Computed values

K<sub>2</sub>MnCr<sub>2</sub>S<sub>6</sub> in Cm, monoclinic by hybrid DFT (HSE06) => theoretical least direct gap 1.42 eV
In<sub>2</sub>GaP<sub>3</sub> in I-4m2, tetragonal by hybrid DFT (HSE06) => theoretical least direct gap 1.59 eV
Cs<sub>2</sub>Sn<sub>2</sub>O<sub>3</sub> in Pnma, orthorhombic by hybrid DFT (HSE06) => theoretical least direct gap 3.45 eV
Rb2AgPS4 in P-1 by HSE06+D3 => theoretical least direct gap 3.75 eV, density 3.37 g/cm³, energy above competing phases 29 meV/atom [expt.: band gap = 2.6 eV (298 K, diffuse reflectance)]
Ge3SiO8 in P3221 by r2SCANh => theoretical least direct gap 5.69 eV, density 3.89 g/cm³, energy above competing phases 49 meV/atom
LiYMo<sub>2</sub>O<sub>8</sub> in P-1, triclinic by hybrid DFT (HSE06) => theoretical least direct gap 4.97 eV, theoretical band gap with spin-orbit coupling 4.94 eV, density 4.38 g/cm³, energy above competing phases 53 meV/atom [expt.: LiYMo2O8 (scheelite, I41/a): density = 4.67 g/cm³ (single crystal)]
SrTa<sub>2</sub>Sb<sub>2</sub>O<sub>9</sub> in I4/mmm, tetragonal by hybrid DFT (HSE06) => theoretical least direct gap 3.45 eV, density 7.67 g/cm³, energy above competing phases 150 meV/atom
Sr<sub>2</sub>LaBeO<sub>5</sub> in Pnma, orthorhombic by hybrid DFT (HSE06) => theoretical least direct gap 0.98 eV